Simulation summary

[r2SCAN] (112)-oriented Zr3GeO8 surface [I-42m, #121], terminated by O over O and 2 O, from the bulk band edges: electron affinity (EA) = 2.85 eV
[HSE06] (1-23)-oriented ordered Ge0.1875Si0.8125 surface [P1, #1], terminated by Ge2Si6 over GeSi7, from the bulk band edges: electron affinity (EA) = 4.12 eV
[HSE06] wurtzite ZnO [P63mc], (10-10) surface, ending in ZnO over ZnO, from the bulk band edges: electron affinity (EA) = 4.48 eV; vs measured: electron affinity 4.6 eV ((10-10) face)
[r2SCAN] (10-11)-oriented Cu6Zn3As4S12 surface [R3, #146], terminated by Zn (out of ZnS) over S (out of AsS) and Cu, from the bulk band edges: electron affinity (EA) = 4.07 eV
[r2SCAN] SrSc2O4 [Cmcm], (100) surface, ending in SrSc2O4 over SrSc2O4, from the bulk band edges: electron affinity (EA) = 2.08 eV
[HSE06] (110)-oriented β-bismuth tetratitanate surface, terminated by Bi over O, from the bulk band edges: electron affinity (EA) = 3.32 eV
[HSE06] (100)-oriented BiIn2S4 surface [P4/nnc, #126], terminated by 2 S over BiIn2, from the bulk band edges: electron affinity (EA) = 4.04 eV
[HSE06] SrTiO3 [Imma], (121) surface, ending in O over SrTiO, from the bulk band edges: electron affinity (EA) = 3.75 eV; vs measured: SrTiO3 (Pm-3m): electron affinity 3.9 eV
[HSE06] (210)-oriented cubic SZO surface [Pm-3m, #221], terminated by ZrO2 over SrO, from the bulk band edges: electron affinity (EA) = 1.21 eV
[r2SCAN] (310)-oriented Na3SbO3 surface [I-43m, #217], terminated by Na (out of NaO) over O (out of NaO), Sb, Na (out of NaSb), half a layer of Na2O2, O, Na (out of NaO), Na (out of NaO), O (out of NaO), O (out of NaO) and O, from the bulk band edges: electron affinity (EA) = 0.87 eV
[r2SCAN] (10-1)-oriented Sr3B2S6 surface [C2/c, #15], terminated by S over Sr, from the bulk band edges: electron affinity (EA) = 2.24 eV
[r2SCAN] Mg2B2O5 [P-1], (10-1) surface, ending in O over Mg, from the bulk band edges: electron affinity (EA) = 0.53 eV
[r2SCAN] (10-11)-oriented MgZnSnF6 surface [P312, #149], terminated by F over F and Zn, from the bulk band edges: electron affinity (EA) = 2.81 eV
[HSE06] CsSbClF3 [I-42m], (100) surface, ending in half a plane of F over half a plane of F and Sb2Cl, from the bulk band edges: electron affinity (EA) = 1.99 eV
[HSE06] (010)-oriented silica surface [P-1, #2], terminated by O over Si, from the bulk band edges: electron affinity (EA) = 3.07 eV; vs measured: SiO2 (amorphous): electron affinity 0.9 eV (300 K, approximate)
[HSE06] (100)-oriented orthorhombic dicalcium silicide surface, terminated by Ca over Ca, from the bulk band edges: electron affinity (EA) = 1.73 eV
[HSE06] (10-14)-oriented magnesium hexafluorostannate surface [R-3, #148], terminated by half a layer of F over half a layer of F and MgSnF2, from the bulk band edges: electron affinity (EA) = 4.82 eV
[r2SCAN+rVV10] (110)-oriented Sr4SnSe5 surface [I4, #79], terminated by SrSe over SrSe, SrSe and SrSe, from the bulk band edges: electron affinity (EA) = 2.01 eV
[HSE06] (011)-oriented CuMg(SeO4)2 surface [P21/c, #14], terminated by O over O, from the bulk band edges: electron affinity (EA) = 5.49 eV
[HSE06] (001)-oriented Cu2HgSiSe2S2 surface [C2, #5], terminated by half a layer of Hg over Se, from the bulk band edges: electron affinity (EA) = 4.22 eV
[r2SCAN] (011)-oriented KLi2BO3 surface [Pnma, #62], terminated by K over Li and O, from the bulk band edges: electron affinity (EA) = -2.09 eV
[HSE06] BaNi2V2O8 [R-3], (01-15) surface, ending in O over 2 O, from the bulk band edges: electron affinity (EA) = 3.78 eV
[HSE06] (101)-oriented Be2SnGeP4 surface [I-4, #82], terminated by half a layer of P over Be, from the bulk band edges: electron affinity (EA) = 3.55 eV
[r2SCAN] beta-MoSi2 [P6222], (10-11) surface, ending in Si over MoSi, from the bulk band edges: electron affinity (EA) = 4.25 eV
[r2SCAN+rVV10] (100)-oriented C7H12Li2O11S surface [P-1, #2], terminated by half a layer of H over half a layer of H4O4, H, HO, 2 C, half a layer of H and O, from the bulk band edges: electron affinity (EA) = 2.90 eV
[HSE06] (010)-oriented LaMoO4 surface [C2/c, #15], terminated by 2 O over La, from the bulk band edges: electron affinity (EA) = 3.76 eV
[r2SCAN+rVV10] SrCa2P2 [P-3m1], (10-11) surface, ending in Ca over P, from the bulk band edges: electron affinity (EA) = 1.49 eV
[r2SCAN] (0001)-oriented Ba2H3Br surface [P-3m1, #164], terminated by half a layer of Br over Ba, from the bulk band edges: electron affinity (EA) = 2.32 eV
[r2SCAN] (100)-oriented calcium ferrite-type CaAl2O4 surface [Pnma, #62], terminated by Ca over O, from the bulk band edges: electron affinity (EA) = -0.52 eV
[HSE06] CaGe(PO4)2 [C2/m], (11-2) surface, ending in O over O, from the bulk band edges: electron affinity (EA) = 2.77 eV
[r2SCAN+rVV10] (111)-oriented UH8C14O6 surface [C2/m, #12], terminated by O over H, from the bulk band edges: electron affinity (EA) = 4.95 eV
[HSE06] (20-1)-oriented Sr2Sb2O2S3 surface [C2/m, #12], terminated by S over Sb, from the bulk band edges: electron affinity (EA) = 3.07 eV